Calculated properties

With PBEsol, we obtain for TiCuZnIn (space group No. 47) a density of states within about 0.2 eV of the Fermi level of 0.794 states/eV per atom, a mean Fermi velocity of 3.314 10⁵ m/s, a shear modulus (Hill average) of 51.71 GPa, a Young's modulus (Hill average) of 135.0 GPa, a Poisson's ratio (Hill average) of 0.305 and a longitudinal speed of sound in a polycrystal of 4.875 km/s.
In the lab, unstrained ZnCd2Se3 (alloy, P63mc) shows a band gap of 1.99 eV (295 K, photoluminescence). Calculations on ZnCd2Se3 (space group P3m1) (-1% uniaxial strain along [0001]) with r2SCAN yield a theoretical smallest direct gap of 1.142 eV.